Simulation summary

Experimentally, AgSbTe2 (P4/mmm) has a volume of 27.91 Å³/atom (293 K, diffraction). orthorhombic AgSbTe2 (Cmmm, no. 65) was studied in AM05, where its average volume per atom equals 26.9 Å³ per atom.
Within rev-vdW-DF2, orthorhombic C2N2 (Pbca, no. 61) (-1% biaxial strain in the (001) plane) is found to have an average volume per atom of 16.2 Å³ per atom.
Within DFT (PBEsol), rhombohedral In2PbZrO6 (R3, no. 146) is found to have an average volume per atom of 13.7 Å³ per atom.
Within DFT (r2SCAN), monoclinic ordered Ge0.75Sn0.25C (Pm, no. 6) is found to have an average volume per atom of 14.2 Å³ per atom.